Q: What does r²SCAN give for Pd3CuO (Pm-3m)?
A: The lowest optical phonon at the zone centre (negative if imaginary) is 74.22 cm⁻¹.

Q: What does HSE give for GeSb4STe6 (P-3m1)?
A: The computed smallest direct gap is 0.493 eV.

Q: What does r²SCAN give for Cd4Hg2SeSTe4 (C222) (+0.5% biaxial strain in the (001) plane)?
A: The volume is 32.6 Å³ per atom.

Task: estimate the GGA-PBEsol result for Zn3Se2Te (I-4m2, no. 119) (+2% uniaxial strain along [100]).
Answer: hole mass (harmonic mean over directions) 0.198 m_e, median energy of the optical transitions 4.832 eV, energy relative to the unstrained cell 2.036 meV/atom and uniaxial stress, positive in tension 1.416 GPa

Q: What does rigid-ion Morse (force field) give for strontium stannate (Imma, no. 74) (-2% biaxial strain in the (100) plane)?
A: The energy relative to the unstrained cell is 10.72 meV/atom and the mean in-plane stress, positive in tension is -6.623 GPa.

Task: estimate the r²SCAN result for In4Ga2AlP7 (R3m, no. 160).
Answer: formation energy -0.43 eV per atom

Task: estimate the DD-r2SCANH result for β-aluminum titanate.
Answer: computed smallest direct gap 5.956 eV

Task: estimate the MACE-MPA-0 (machine-learned potential) result for Ba2TlNbO6 (I4/m, no. 87).
Answer: formation energy -2.46 eV per atom

Task: estimate the SevenNet-l3i5 (machine-learned potential) result for Mg3LaHf2 (P4/mmm).
Answer: shear modulus (Hill average) 19.80 GPa, Young's modulus (Hill average) 53.48 GPa, elastic constant C11 85.86 GPa, elastic constant C12 34.13 GPa, elastic constant C13 55.48 GPa and elastic constant C33 78.87 GPa

Task: estimate the r2SCAN+D3(BJ) result for ZrSn4S4Se6 (P3m1) (remark: doubtful: two programs disagree under rev-vdW-DF2).
Answer: computed band gap 0.79 eV

Task: estimate the r2SCAN+rVV10 result for SnP4S7 (P-3m1).
Answer: formation energy -0.01 eV per atom

Task: estimate the SevenNet-0 (machine-learned potential) result for BeCu2PbS4 (I-42m, no. 121) (remark: without LO-TO splitting).
Answer: highest zone-center phonon frequency 523 cm⁻¹

Task: estimate the GGA-PBEsol result for Ta15Co (Cmmm, no. 65).
Answer: bulk modulus 208 GPa

Q: What does r²SCAN give for chalcopyrite cadmium tin arsenide (I-42d, no. 122) (-1% uniaxial strain along [100])?
A: The energy relative to the unstrained cell is 0.447 meV/atom and the uniaxial stress, positive in tension is -0.453 GPa.

Task: estimate the LAK result for antiperovskite Sc3InN (Pm-3m) (at 1.5 GPa).
Answer: volume 18.2 Å³ per atom
In the lab, Sc3InN (Pm-3m) at ambient pressure shows a volume of 17.60 Å³/atom (diffraction).

Task: estimate the r2SCAN+SOC result for Ba6Zn2AgIn3 (Immm, no. 71).
Answer: density of states within about 0.4 eV of the Fermi level 0.783 states/eV per atom